DFT results

Q: What does AM05 give for Pd6TeSe5 (No. 155)?
A: The calculated band gap is 0.00 eV.

Task: estimate the DFT (LDA) result for an oxygen dopant on a nitrogen site (site 2 of 2) in HfWN (No. 157) (substitution level 1/9).
Answer: length of lattice vector a 5.226 angstrom, unit cell dimension c 4.962 angstrom, avg. dopant–NN distance (6 neighbors) 2.150 angstrom and relative change in volume per atom 0.126 %

Task: estimate the r²SCAN0+D4 result for the (11-20) surface of Li2FCl (P3m1) (7.1 Å film).
Answer: IP 8.87 eV

As measured, GaTe0.5Se0.5 (alloy, monoclinic, C2/m) has a band gap of 1.8 eV (nanostructure, photoluminescence).
Task: estimate the DFT (r2SCAN) result for a sheet of ordered GaTe0.5Se0.5 (No. 156) (1 ML).
Answer: calculated band gap 1.70 eV

Task: estimate the PET-OMAD-S (machine-learned potential) result for Cu2ScInW4O16 (No. 5).
Answer: shear sound speed (polycrystalline) 2.527 km s⁻¹ and Debye temperature Θ_D from the average sound velocity 375.3 K

Q: What does DFT-PBEsol give for ordered GaAs0.5Sb0.5 (No. 160)?
A: The length of lattice vector a is 4.169 angstrom and the unit cell dimension c is 40.82 angstrom.

Task: estimate the DFT (r2SCAN) result for Cd substituting for La in CsLaS2 (R-3m) (1 in 7).
Answer: total spin moment m_s of the cell 1 Bohr magnetons and largest single-site spin moment (m_max) 0.119 Bohr magnetons

Task: estimate the DFT-PBEsol result for a sheet of ordered AsSbSe0.5Te2S0.5.
Answer: mean nearest-neighbour distance 2.730 angstrom, geometric thickness (center to center of the outermost atoms) 7.040 angstrom, length of lattice vector a 4.014 angstrom, lattice parameter b 6.994 angstrom, mean separation ⟨d⟩ between tellurium and its 3 closest neighbors 2.951 angstrom and mean separation ⟨d⟩ between sulfur and its 3 closest neighbors 2.611 angstrom

Q: What does PET-OMAD-S (machine-learned potential) give for the Na2AgSn (10-10) surface (No. 194) (thickness t = 8.4 Å)?
A: The E_surf is 0.64 J/m2.

Task: estimate the DFT-PBEsol result for a sheet of ScBiSSeTe (remark: doubtful).
Answer: IP 5.51 eV

Task: estimate the rigid-ion Morse (force field) result for the Gd2O3 (0001) surface (No. 167) (thickness t = 10.1 Å).
Answer: E_surf 1.27 J/m2

Task: estimate the DFT (LDA) result for ordered Sn0.5Si0.5O2 (No. 150).
Answer: orientationally averaged effective hole mass (harmonic average) 1.440 mₑ

Q: What does optB88-vdW give for a sheet of W2ReS6 (No. 8) (1 ML)?
A: The electron work function is 3.97 eV.

Q: What does DFT (r2SCAN) give for the MgIn3 (100) surface (No. 139) (thickness t = 9.2 Å)?
A: The electron work function is 4.13 eV.

Task: estimate the DFT (r2SCAN) result for a bromine dopant on an oxygen site (next to 2 Ta and 1 W) in TaWO4 (No. 65) (3.12% Br substitution).
Answer: electronic DOS in a window of about ±0.4 eV centered on the Fermi energy 0.406 states/eV per atom

Task: estimate the DFT (r2SCAN) result for a neutral Ge vacancy (site 1 of 2) in SiGe5N8 (I-4) (28-atom cell, from the pure elements) (remark: doubtful: it includes the strain energy of another functional's geometry).
Answer: formation energy E_f 7.96 eV

As measured, SnO2 (P42/mnm) has an electron affinity of 4.8 eV.
Q: What does DFT (r2SCAN) give for the (001) surface of alpha-PbO2-type SnO2 (Pbcn) (10.5 Å film)?
A: The E_vac − E_CBM is 6.40 eV.

Q: What does DFT-PBEsol give for Y substituting for Zr (site 1 of 2) in HfZr4O10 (I4/mmm) (25% Y) (remark: doubtful)?
A: The total spin moment m_s of the cell is 0.399 Bohr magnetons and the largest single-site spin moment (m_max) is 0.095 Bohr magnetons.

Q: What does PBE+D3(BJ) give for a tin dopant on an aluminum site (site 3 of 4) in ordered AlTe0.25Se0.25S0.5 (No. 156) (substitution level 1/16) (remark: doubtful)?
A: The total spin moment m_s of the cell is 0.095 Bohr magnetons and the largest single-site spin moment (m_max) is 0.010 Bohr magnetons.

Task: estimate the PBE0@PBE result for the (100) surface plane of N-melilite (Y2Si3N4O3) (thickness t = 3.8 Å).
Answer: calculated band gap 4.61 eV

Q: What does PET-OMAD-S (machine-learned potential) give for Cd4ZnHgTe6 (No. 6)?
A: The B_0 is 41 GPa.

Q: What does DFT-PBEsol give for a neutral Co vacancy in B2 CoFe (Pm-3m) (32-atom cell)?
A: The total spin moment m_s of the cell is 69.14 Bohr magnetons and the largest single-site spin moment (m_max) is 2.742 Bohr magnetons.

Task: estimate the PBE+D3 result for a neutral In-on-Ga antisite in In2GaAlP4 (Pmm2) (32-atom cell, from the pure elements) (remark: doubtful: it includes the strain energy of another functional's geometry).
Answer: formation energy E_f 0.30 eV

Q: What does MACE-MPA-0 (machine-learned potential) give for AgCuAl (No. 107)?
A: The ΔE_f is -0.10 eV atom⁻¹.